Calculations on HfZrN2O (I4mm) with r2SCAN yield a formation energy of -2.39 eV/atom. Calculations on Au2InBS4 (I-4, tetragonal) with r2SCAN yield a formation energy of -0.29 eV/atom. Calculations on Ca3WO6 (P21/c) (-1.2% biaxial strain in the (100) plane) with HSE06 yield a calculated smallest direct gap of 4.985 eV, an energy relative to the unstrained cell of 2.900 meV/atom and a mean in-plane stress, positive in tension of -3.037 GPa. Calculations on C5Sb4 (R3c, rhombohedral) with rVV10 yield a volume of 18.5 Å³/atom. With r2SCANh, we obtain for Li2MgCdBiSb (Pmm2, orthorhombic) (shear strain of +5.4% between the [001] and [100] directions) a calculated band gap of 1.10 eV. Calculations on Sc4IrAg3 (P4/mmm, tetragonal) with LDA yield a density of states within about 0.2 eV of the Fermi level of 0.841 states/eV per atom. As measured, ScGa2 (Imma) has a volume of 18.06 Å³/atom (diffraction). Calculations on ScGa2 (Cmcm, orthorhombic) with PET-OMAD-S (machine-learned potential) yield a volume of 17.8 Å³/atom. Calculations on Pd4SnBi (F-43m, cubic) (same cell size and shape as Ag4SnBi) with r2SCAN yield a mean distance to the nearest neighbour of 2.984 Å and a mean distance from the Pd site to its 6 nearest neighbours of 2.822 Å. Calculations on Sc6Sn2SiTe3 (C2/m, monoclinic) with PBEsol yield a lowest optical phonon at the zone centre (negative if imaginary) of 65.36 cm⁻¹. With HSE06, we obtain for Mg3TaNb2Pt6 (Cmmm, orthorhombic) a volume of 15.7 Å³/atom. Calculations on BaSiTeO6 (P-6c2, hexagonal) with SevenNet-l3i5 (machine-learned potential) (remark: without LO-TO splitting) yield a highest zone-center phonon of 772 cm-1. With PBEsol, we obtain for SrAuCuSi2 (I-4m2, tetragonal) (+0.8% [001] uniaxial strain) a volume of 18.2 Å³/atom. Calculations on Mg4La2AlInO2 (I4/mmm, tetragonal) with HSE06 yield a formation energy of -1.11 eV/atom. With PBEsol+SOC, we obtain for Fe4Al3 (I4/mmm) a density of states within about 0.2 eV of the Fermi level of 0.612 states/eV per atom, a largest spin moment on one atom of 2.287 μB and a largest orbital moment on one atom, in size of 0.054 μB. With BEEF-vdW, we obtain for WTiS2Se2 (P-6m2, hexagonal) a volume of 21.6 Å³/atom. Calculations on RbNbSe3 (Cmc21, orthorhombic) (ε_biax = +1% in the (001) plane) with PBEsol yield a lowest optical phonon at the zone centre (negative if imaginary) of -28.37 cm⁻¹. Calculations on Cu2MnSiSe4 (I-42m) (-0.8% biaxial strain in the (001) plane) with SevenNet-0 (machine-learned potential) yield an energy relative to the unstrained cell of 0.507 meV/atom and a mean in-plane stress, positive in tension of -0.456 GPa. With PBEsol, we obtain for Rb2TiCl4Br2 (I4/mmm) a formation energy of -1.81 eV/atom. With HSE06, we obtain for Cu3S (Cmcm) (remark: doubtful: it relaxed to a cell whose proportions differ from the given one's by over 8%) a volume of 13.9 Å³/atom. With PET-MAD-S 1.6 (machine-learned potential), we obtain for Ru2CuZn (P4mm, tetragonal) (remark: without LO-TO splitting) a highest zone-center phonon of 260 cm-1. Measurements on Sr2ZnO2Cl2 (I4/mmm) find a band gap of 3.66 eV (powder, 295 K, diffuse reflectance). Calculations on Sr2ZnO2Cl2 (C2/m, monoclinic) with AM05 yield a calculated band gap of 3.92 eV. With PET-OMat-S (machine-learned potential), we obtain for Co2NiCdN (P4/mmm, tetragonal) (same cell size and shape as Co2NiZnN) a lowest optical phonon at the zone centre (negative if imaginary) of 150.3 cm⁻¹. Calculations on Lu2Pb2O7 (Fd-3m, cubic) (same cell size and shape as Lu2Sn2O7) with HSE06 yield a calculated smallest direct gap of 2.626 eV. Calculations on HgBeZn2S4 (R3m, rhombohedral) with PET-OMat-S (machine-learned potential) yield a volume of 20.2 Å³/atom.